Calculated properties

Compound, Symmetry, System, experimental value, Theory, Result
Ru2VGe, Fm-3m, -, -, rVV10, formation energy -0.3 eV per atom
Cs3Cu2I5, Pnma, -, "a = 10.147, b = 11.675, c = 14.386 Å (diffraction, on the paper's own axes)", AM05, lattice constant a 10.350 Å; lattice constant b 11.749 Å; lattice constant c 14.621 Å
pyrite-type OsS2, Pa-3, on the r2SCAN structure, -, B3LYP, computed least direct gap 1.61 eV
rock-salt EuSe, Fm-3m, on the r2SCAN+rVV10 structure, "optical gap = 1.8 eV (fcc, 4f to 5d t2g gap)", HISS, computed band gap 1.1 eV